Simulation summary

Zr3Ti3MnSb2 (P-62m)
functional: r²SCAN
largest atomic moment: 2.93 μB
magnetisation: 0.00 T
size of the spin polarisation at Fermi level: 0.00 %
lead of parallel spins over the best other order: -6 meV per magnetic atom

Tl2RaGeTe4 (P-42_1c), compare: mixture
functional: RPBE
volume in RPBE: 40.60 Å³ per atom
formation energy in RPBE: -0.600 eV per atom

CrZrO4 (I41md)
functional: r²SCAN
lead of the best altermagnetic order over the best other: -74.2 meV per magnetic atom

SrGaSn5 (Cm)
functional: r²SCAN
magnetic moment: 0.00 μB per atom

Mg5Fe2O8 (P-3m1)
functional: HSE
calculated band gap: 2.93 eV

Mg3CrRu2 (I-4m2)
functional: r²SCAN
magnetic moment: 0.00 μB per atom

TaVRu2 (Fm-3m), double counting: fixed, bands: r2scan, kelvin: 600
functional: r2SCAN+DMFT at 600 K with a fixed double counting
magnetic ions' share of the states at the poorer edge of the gap by DMFT, taken as 0 if there is no gap or a wide band sets it: 0.00 %

LaMn4Sb12 (Im-3), double counting: fixed, kelvin: 600
functional: PBEsol+DMFT at 600 K with a fixed double counting
magnetic ions' share of the states at the poorer edge of the gap by DMFT, taken as 0 if there is no gap or a wide band sets it: 0.00 %

Pd2Hg3 (P4/nmm)
functional: r2SCAN+rVV10
density: 13.64 g/cm³
cohesive energy: 2.37 eV/atom
states at Fermi level: 0.349 per eV per atom

Ba3Mg4Hg2Bi6 (C2/m)
functional: r²SCAN
formation energy: -0.66 eV per atom

MnTiTe2 (R-3m)
functional: r2SCAN+rVV10
density: 6.12 g/cm³
energy above competing phases: 130 meV/atom
cohesive energy: 3.92 eV/atom

NiSnSb2S6 (P2_1/c)
functional: r2SCAN+rVV10
density: 4.74 g/cm³
energy above competing phases: 7 meV/atom
cohesive energy: 3.65 eV/atom

Li5MgMn2N3S (Pc)
functional: r²SCAN
magnetic moment: 0.00 μB per atom

TaW2N5 (P2_1/c)
functional: r²SCAN
density: 12.43 g/cm³
energy above competing phases: 66 meV/atom
cohesive energy: 6.69 eV/atom

Y2O3 (P42/mcm)
functional: r²SCAN
volume: 15.9 Å³ per atom
observed: Y2O3 (Ia-3): volume 14.90 Å³/atom (295 K, diffraction)

MgCoSe3 (C2/m)
functional: r2SCAN+rVV10
formation energy: -0.67 eV per atom

BiTiOsO6 (R3), (02-21) surface
functional: r²SCAN
surface energy: 0.78 J/m²

BeSiO3 (R-3)
functional: r²SCAN
formation energy: -2.76 eV per atom

La4Mn3CuSi4B12 (C222)
functional: r²SCAN
volume: 13.5 Å³ per atom

PON (C2)
functional: r²SCAN
magnetic moment: 0.00 μB per atom

Ga5Ge3 (P-1)
functional: r²SCAN
magnetic moment: 0.00 μB per atom

MnCoAl2 (I4/mmm)
functional: r²SCAN
shear modulus: 84 GPa
Young's modulus: 209 GPa

Zr2AgB3(0001) slab (P-3m1)
functional: r²SCAN
work function: 3.40 eV

Hf2Ni9Ge (P4/mmm)
functional: GGA-PBEsol
magnetic moment: 0.00 μB per atom